First-principles data

MACE-MPA-0 (machine-learned potential) predicts that ScInO3 [No. 161] has a mean atomic volume of 13 Å^3/atom.
PET-OMAD-S (machine-learned potential) gives W a mean atomic volume of 16 Å^3/atom. Experimentally, it has a volume of 15.85 Å³/atom (diffraction).
DFT (PBE) predicts that TaLaO4 [No. 12] has a mean atomic volume of 17 Å^3/atom. Experiment gives TaLaO4 (Cmc21) a volume of 13.72 Å³/atom (diffraction).
DFT (PBE) gives ordered AlSb0.5As0.5 [No. 115] a mean atomic volume of 27 Å^3/atom.
DFT (PBEsol) predicts that FeF2 [No. 136] (remark: not the ground state) has a mean atomic volume of 12 Å^3/atom. In the lab, it shows a volume of 12.17 Å³/atom (diffraction).
PET-OMat-S (machine-learned potential) gives PdIr [No. 166] a mean atomic volume of 15 Å^3/atom.
DFT (PBE) predicts that MoTaN2 [No. 164] has a mean atomic volume of 10 Å^3/atom.
DFT (PBE) gives Zr3CN2 [I4/mmm] a mean atomic volume of 12 Å^3/atom.
PET-MAD-S 1.6 (machine-learned potential) gives alpha-GeTe [No. 160] a mean atomic volume of 28 Å^3/atom. In the lab, GeTe (Fm-3m) shows a volume of 27.16 Å³/atom (diffraction).
DFT (PBEsol) predicts that In3Zr2HfC6 [No. 6] has a mean atomic volume of 13 Å^3/atom.
DFT (PBEsol) predicts that ordered Sn0.25Si0.75 [No. 42] has a mean atomic volume of 25 Å^3/atom.
PET-OMat-S (machine-learned potential) predicts that MgCuAl2 [Cmcm] has a mean atomic volume of 17 Å^3/atom. Measurements on MgCuAl2 (Cmcm) find a volume of 16.55 Å³/atom (diffraction).
WC predicts that cubic WNa2O4 has a mean atomic volume of 14 Å^3/atom. As measured, it has a volume of 13.59 Å³/atom (298 K, diffraction).
SevenNet-0 (machine-learned potential) predicts that MoW2GeSi5 [No. 8] has a mean atomic volume of 14 Å^3/atom.
MACE-MPA-0 (machine-learned potential) predicts that SnGeO4 [P-421m] has a mean atomic volume of 11 Å^3/atom.
EAM (force field) predicts that Co4CuAg3 [P-6m2] has a mean atomic volume of 14 Å^3/atom.